Calculated properties

compound & space group & case & expt. & theory & result \\
\hline
rutile vanadium(IV) oxide & P4$_{2}$/mnm, no. 136 & -2.25% [110] uniaxial strain, lateral dimensions fixed & - & HSE12 & largest atomic spin magnetic moment 0.884 μB \\
Ca$_{2}$ScAg$_{4}$Ge$_{3}$ & P$\bar{4}$m2, no. 115 & lattice parameters set to Ca$_{2}$ScPd$_{4}$Ge$_{3}$ values & - & MACE-MPA-0 (machine-learned potential) & bulk modulus 97 GPa \\
Ga$_{2}$Al$_{5}$P$_{7}$ & R3m, no. 160 & ε_[11$\bar{2}$0] = +2%, uniaxial & - & r²SCAN & orientationally averaged effective hole mass (harmonic average) 0.362 m0; strain-induced change in total energy 3.431 meV/atom; uniaxial tensile stress (negative in compression) 2.702 GPa \\
manganese disulphide & Fmm2, no. 42 & - & MnS2 (Pa-3): volume = 18.76 Å³/atom (diffraction) & rev-vdW-DF2 & cell volume per atom 16.1 Å3/atom \\